According to DFT-PBEsol, CoIrPt2Cu2 [No. 12] has an atomic volume of 13.2 Å³/atom. According to PET-OMAD-S (machine-learned potential), Ga4Al2As3Bi3 [P3m1] has an atomic volume of 27.0 Å³/atom. According to DFT (r2SCAN), Ni2Pd4Cu3Sn3 [No. 156] has an atomic volume of 14.8 Å³/atom. According to DFT (r2SCAN), NiSi2P3 [No. 44] has an atomic volume of 17.1 Å³/atom. At the PET-OMat-S (machine-learned potential) level, Ni2PdAuSn2 [No. 129] shows an atomic volume of 17.2 Å³/atom. At the DFT (r2SCAN) level, Cu4P3S4 [P-1] (-2.4% biaxial strain in the (001) plane) shows an atomic volume of 17.7 Å³/atom. Measurements on unstrained WCo3 (P63/mmc) find a volume of 11.69 Å³/atom (diffraction). According to EAM (force field), chi-WCo3 ((10-10)-plane biaxial strain: +0.8%) has an atomic volume of 12.1 Å³/atom. At the DFT (r2SCAN) level, In2Al3Ga3P6Sb2 [No. 8] shows an atomic volume of 23.8 Å³/atom. At the SCAN+rVV10 level, tetragonal SrHfO3 [I4/mcm] (-0.75% uniaxial strain along [110]) shows an atomic volume of 13.3 Å³/atom. At the DFT (r2SCAN) level, Zr5Sb4 [No. 193] shows an atomic volume of 22.3 Å³/atom. According to PET-MAD-S 1.6+D3(BJ) (machine-learned potential), CS2 [P42/mnm] (remark: doubtful: it relaxed to a cell whose proportions differ from the given one's by over 8%) has an atomic volume of 26.6 Å³/atom. According to PET-OMat-S (machine-learned potential), Hf2WRu3Si3 [Amm2] has an atomic volume of 15.2 Å³/atom. At the MACE-MPA-0 (machine-learned potential) level, Cu2AlGaO4 [No. 187] shows an atomic volume of 10.9 Å³/atom. At the DFT (LDA) level, Na2Ta2Se3S [No. 156] shows an atomic volume of 18.6 Å³/atom. According to DFT (r2SCAN), V8Zn [I4/mmm] (+0.5% uniaxial strain along [100]) has an atomic volume of 13.4 Å³/atom. According to DFT (r2SCAN), TaRhNi4 [No. 216] ((111)-plane biaxial strain: +1%) has an atomic volume of 12.0 Å³/atom. According to r2SCAN+rVV10, C2Cl4N3P [Cmcm] has an atomic volume of 19.0 Å³/atom. At the DFT-PBEsol level, TiPd2Ag4 [No. 12] (+1% uniaxial deformation along [010]) shows an atomic volume of 15.8 Å³/atom. As measured, HfGeO4 (I41/a) has a volume of 10.34 Å³/atom (diffraction). At the DFT-PBEsol level, HfGeO4 [No. 115] shows an atomic volume of 10.4 Å³/atom. At the DFT-PBEsol level, InAl2P3 [No. 12] shows an atomic volume of 22.4 Å³/atom. At the optPBE-vdW level, Mg5Lu [No. 123] shows an atomic volume of 23.7 Å³/atom. In experiments on CO2 (Pa-3), the volume is 14.82 Å³/atom (150 K, diffraction). According to r2SCAN+D3(BJ)-ATM, CO2-III has an atomic volume of 14.0 Å³/atom. At the r2SCAN+D3(BJ)-ATM level, C6H6IP [No. 11] (at 1 GPa) shows an atomic volume of 12.2 Å³/atom. According to PET-OMat-S (machine-learned potential), Co2Fe2PtNi3 [No. 107] has an atomic volume of 11.7 Å³/atom. In the lab, In (I4/mmm) shows a volume of 25.49 Å³/atom (diffraction). According to DFT-PBEsol, body-centered tetragonal In has an atomic volume of 25.2 Å³/atom. According to SevenNet-l3i5 (machine-learned potential), Sc2CoAlO6 [No. 146] has an atomic volume of 10.6 Å³/atom. According to DFT (r2SCAN), NaLiMgZrSe4 [P2/m] (-1% uniaxial strain along [100]) has an atomic volume of 21.7 Å³/atom. According to DFT-PBEsol, Cu2MnGeS4 [No. 121] ((001)-plane biaxial strain: +1%) has an atomic volume of 18.7 Å³/atom. According to r2SCAN+D3(BJ), GaSCl [No. 38] ((001)-plane biaxial strain: +0.75%) has an atomic volume of 26.1 Å³/atom. According to r2SCAN+D3(BJ), AlB5N5As [No. 187] has an atomic volume of 11.3 Å³/atom. At the DFT (r2SCAN) level, Cu2ZnGa2S5 [No. 8] ((010)-plane biaxial strain: +2.4%) shows an atomic volume of 19.4 Å³/atom. According to PET-OMat-S (machine-learned potential), TaNb2MoC4 [Cm] has an atomic volume of 11.2 Å³/atom.